Computed values

Ti3Ta3Al2C4 (space group P3m1)
functional: SevenNet-l3i5 (machine-learned potential)
lowest optical phonon at the zone centre (negative if imaginary): 39.62 cm⁻¹

NiMg (space group Pm-3m)
functional: PBE
volume: 14.2 Å³ per atom

TaMoPt2Se8 (space group P-6m2), +0.8% uniaxial strain along [1-100]
functional: r2SCAN+rVV10
density of states within about 0.4 eV of the Fermi level: 0.515 states/eV per atom
energy relative to the unstrained cell: 0.445 meV/atom
uniaxial stress, positive in tension: 0.870 GPa

WSe2, sheet
functional: r²SCAN
electron affinity: 3.69 eV

ZrHfInC (space group P-6m2)
functional: rev-vdW-DF2
remark: doubtful: it includes the strain energy of another functional's geometry
formation energy: -0.78 eV per atom

Sn2SrCaTi4O12 (space group I4/mmm)
functional: SevenNet-0 (machine-learned potential)
lowest optical phonon at the zone centre (negative if imaginary): -165.7 cm⁻¹

ordered TiSi0.5Ge0.5 (space group Pmmm), under uniaxial strain of -0.8% in the [100] direction
functional: PBE
density of states within about 0.2 eV of the Fermi level: 0.585 states/eV per atom

MgC2 (space group I4/mmm)
functional: PBEsol
density: 2.235 g/cm³
mean distance to the nearest neighbour: 1.568 Å
lattice constant a: 3.573 Å
lattice constant c: 5.624 Å
mean distance from the Mg site to its 10 nearest neighbours: 2.519 Å
lab value: c = 5.03 Å (CaC2 type); MgC2 (tetragonal, ThC2 type): density = 2.07 g/cm³ (X-ray)

rocksalt AlN
functional: LDA
remark: without LO-TO splitting
highest zone-center phonon: 482 cm⁻¹
lab value: AlN (F-43m): highest zone-centre phonon = 646 cm⁻¹ (film, infrared spectroscopic ellipsometry)

Bi2Te2Se, sheet
functional: HSE06
electron affinity: 4.07 eV

SnCdSe2, two-dimensional (2D) nanosheet
functional: HSE06
calculated band gap: 1.43 eV

V3S2 (space group R32)
functional: LDA
density of states within about 0.2 eV of the Fermi level: 1.123 states/eV per atom